At the MACE-MPA-0+D3(BJ) (machine-learned potential) level, the (11-20) surface plane of AgAsO3 (space group R-3, #148) (t_film = 9.8 Å) shows a surface energy of 0.61 J/m². At the r2SCAN meta-GGA level, the (100) surface plane of magnesium silver aluminum selenide Mg2AgAlSe4 (space group I-42m, #121) (t_film = 14.9 Å) shows an ionization potential of 6.14 eV. At the DFT (PBEsol) level, the magnesium vanadium oxide MgV2O5 (space group Cmcm, #63) shows a lattice constant a of 3.655 Å, a lattice constant b of 10.03 Å and a lattice constant c of 10.96 Å. As measured, MgV2O5 (Cmcm) has a = 3.692 Å (X-ray diffraction, on the paper's own axes). According to DFT-LDA, ordered CaAl3.5Ga0.5 (space group C222, #21) has a density of states within about 0.4 eV of the Fermi level of 0.335 states/eV per atom. At the HISS level, a (100)-oriented film of Ba-Ga-Al compound BaGa3Al (with a thickness of about 11 Å) shows a work function of 3.60 eV. According to r2SCAN meta-GGA, the (101) surface plane of Nb-W-Mo compound NbW5Mo4 (space group P4/mmm, #123) (t_film = 12.4 Å) has a density of states within about 0.2 eV of the Fermi level of 0.719 states/eV per atom. According to PET-OMAD-S (machine-learned potential), D024 ZrPt3 (space group P63/mmc) has a volume of 15.9 Å³ per atom. Measurements on ZrPt3 (Pm-3m) find a volume of 15.88 Å³/atom (diffraction). According to sX-LDA, a freestanding sheet of CoAsO4 (space group C2/m, #12) (4L) has an ionization potential of 10.29 eV. At the HSE06 hybrid DFT level, the copper indium selenide CuInSe2 (space group I-42m, #121) shows a calculated band gap of 2.28 eV. In experiments on CuInSe2 (chalcopyrite, I-42d), the band gap is 1.0 eV (direct). According to HISS, the vanadium niobium oxide VNbO4 (space group C2/m, #12) has a largest spin moment on one atom of 1.631 μB. At the vdW-DF-C09 level, a freestanding sheet of magnesium manganese chloride Mg2MnCl6 (space group C2/m, #12) (1-layer slab) shows an electron affinity of 4.46 eV. At the r2SCAN meta-GGA level, Al2S2Se (space group I41md, #109) shows a density of 2.675 g/cm³, a mean distance to the nearest neighbour of 2.285 Å, a lattice constant a of 6.855 Å, a lattice constant c of 10.41 Å and a mean distance from Al to its 4 nearest neighbours of 2.305 Å. According to HSE06 hybrid DFT, the (001) surface plane of lead sulfide PbS2 (space group Pa-3, #205) (t_film = 10.3 Å) has a mean distance to the nearest neighbour of 2.332 Å, a distance between the film's outermost nuclei of 7.523 Å and a shortest distance between two atoms of 2.071 Å. According to r2SCAN meta-GGA, the (10-10) surface of C14 HfFe2 (space group P63/mmc) (8.4 Å film) has a net magnetic moment of 1.38 μB per atom. At the DFT (PBEsol) level, a Ge-for-Al substitution (Ge_Al) in Ca-Cu-Al compound CaCu2Al2 (space group I4/mmm, #139) (1 in every 10 substituted) shows a density of states within about 0.4 eV of the Fermi level of 0.466 states/eV per atom. At the PET-OMAD-S (machine-learned potential) level, the calcium titanium iridium germanide CaTiIr2Ge (space group I-4m2, #119) shows an elastic constant C44 of 35.07 GPa, a Poisson's ratio (Hill average) of 0.386, a longitudinal speed of sound in a polycrystal of 4.281 km/s, a transverse speed of sound in a polycrystal of 1.844 km/s and an elastic Debye temperature of 236.1 K. At the HISS+SOC level, the (010) surface plane of lanthanum indium oxide LaInO3 (space group P21/m, #11) (t_film = 8.2 Å) shows a calculated band gap of 4.71 eV. At the r2SCAN meta-GGA level, a neutral missing In atom (v_In) (site 3 of 8) in ordered InP0.375As0.25Sb0.375 (space group Cm, #8) (relative to the pure elements, supercell of 48 atoms) (remark: doubtful: it includes the strain energy of another functional's geometry) shows a formation energy of 3.88 eV. At the HSE06 hybrid DFT level, ordered Cs0.75Rb0.25Se3 (space group P1, #1) shows a calculated band gap of 1.98 eV. According to r2SCAN meta-GGA, a Sr-for-K substitution (Sr_K) in ordered K0.5Na0.5C (space group Pnma, #62) (1 in every 8 substituted) has a calculated widest gap near the Fermi level of 3.751 eV and a calculated gap between filled and empty levels of 0.030 eV. At the DFT (PBEsol) level, the (100) surface plane of Mg-Ru-Sn compound MgRu2Sn2 (space group P4/mbm, #127) (t_film = 11.2 Å) shows a work function of 4.48 eV. At the r2SCAN meta-GGA level, the (101) surface of MoRh3Zn2 (space group P4/mmm) (5.4 Å film) shows a work function of 4.20 eV. According to r2SCAN+D3(BJ), the (001) surface plane of barium iridium oxide BaIrO5 (space group P-1, #2) (t_film = 13.2 Å) has a density of states within about 0.2 eV of the Fermi level of 0.612 states/eV per atom. At the SevenNet-0 (machine-learned potential) level, the Hf-Pd-Zn compound HfPdZn2 (space group F-43m, #216) shows a volume of 16.3 Å³ per atom. At the r2SCAN meta-GGA level, a (10-10)-oriented film of chromium palladium phosphide CrPdP (thickness ≈ 11 Å, W substituted for the outermost Cr) shows a work function of 4.58 eV. According to DFT-LDA, α-MoB2 (space group P6/mmm, #191) has a density of states within about 0.4 eV of the Fermi level of 0.471 states/eV per atom. According to HSE06 hybrid DFT, an As-for-Al substitution (As_Al) in sodalite-type Al6Ca4O13 (x_As = 8.33%) has a calculated widest gap near the Fermi level of 4.438 eV and a calculated gap between filled and empty levels of 4.438 eV. According to DFT (PBEsol), Au substituting for Cu (site 3 of 9) in Pd2AgCu9Sn4 (space group Pm) (1 in 18) has a density of states within about 0.4 eV of the Fermi level of 0.305 states/eV per atom. According to HSE06 hybrid DFT, ordered Ba0.5Sr0.5ZnSn (space group P-3m1, #164) has a density of states within about 0.4 eV of the Fermi level of 0.199 states/eV per atom. According to HSE06 hybrid DFT, Ba2LuBiO6 (space group C2/m) has a calculated widest gap near the Fermi level of 3.562 eV and a calculated gap between filled and empty levels of 3.562 eV. At the optPBE-vdW level, a Mn-for-Mg substitution (Mn_Mg) (4-fold site) in magnesium silicide Mg9Si5 (space group P63/m, #176) (1 in every 18 substituted) shows a density of states within about 0.4 eV of the Fermi level of 0.189 states/eV per atom, a spin polarisation near the Fermi level of -20.79 %, a net spin moment of the cell of 4.721 μB and a largest spin moment on one atom of 3.622 μB. According to DFT-LDA, RhNiP (space group P4/nmm) (remark: doubtful: it includes the strain energy of another functional's geometry) has a formation energy of -0.74 eV per atom.